Simulation summary

tetragonal Mg2Cu in I4/mcm by r²SCAN -> compression modulus 61 GPa
Mo2GeB2 in P4/mbm by r²SCAN -> density 8.66 g/cm3, energy relative to the most stable decomposition products 342 meV/atom, cohesive energy per atom 5.56 eV atom⁻¹, electronic density of states at the Fermi level N(EF) 0.38 per eV per atom
rhombohedral NaPaSb2 in R-3m by r2SCAN+rVV10 -> E_f -0.53 eV atom⁻¹
orthorhombic AgInS2 by HSE06 -> calculated minimum direct band gap 1.66 eV, calculated band gap in the presence of spin-orbit coupling 1.65 eV, density 4.79 g/cm3, energy relative to the most stable decomposition products -63 meV/atom; vs expt.: band gap = 1.98 eV (300 K, polarized electroreflectance); AgInS2 (chalcopyrite, I-42d): density = 5 g/cm³ (low-temperature form)
Sr2Cu2MgTiS6 in P21/c by r2SCAN+rVV10 -> magnetic moment per atom 0.00 μB/atom
Zr7N8 in P-1 by RPBE -> carbon adsorption energy calculated with the RPBE functional 3.00 eV
V2O5 in Pnma by r²SCAN -> E_f -2.45 eV atom⁻¹; vs expt.: V2O5 (Pmmn): formation enthalpy = -373 kcal/mol (298 K)
trigonal LaSc7Au8Ge8 in P3m1 by r²SCAN -> atomic volume 19.3 A^3/atom